DFT results

According to r²SCAN+rVV10, C₁₀H₁₄MgN₄O₈ in P1̄, No. 2 (pressure: 2 GPa) has an atomic volume of 8.2 Å³ per atom. Experiment gives C10H14MgN4O8 (P-1) at ambient pressure a volume of 9.69 Å³/atom (293 K, diffraction).

At the HSE06 level, rubidium chloride in R3m, No. 160 shows an atomic volume of 36.9 Å³ per atom. In experiments on RbCl (Fm-3m), the volume is 35.60 Å³/atom (diffraction).

At the PET-MAD-S 1.6 (machine-learned potential) level, La₂Ir₄GePb₃ in P4̄m2, No. 115 shows an atomic volume of 22.2 Å³ per atom.

At the EAM (force field) level, intermetallic Pt₅PdCo₆ in Immm, No. 71 (+0.8% (001) biaxial strain) shows an atomic volume of 13.0 Å³ per atom.